Simulation summary

According to r2SCAN meta-GGA, NiAs-type titanium monosulfide has a volume of 15.2 Å³/atom. Experimentally, TiS (P63/mmc) has a volume of 15.18 Å³/atom (diffraction).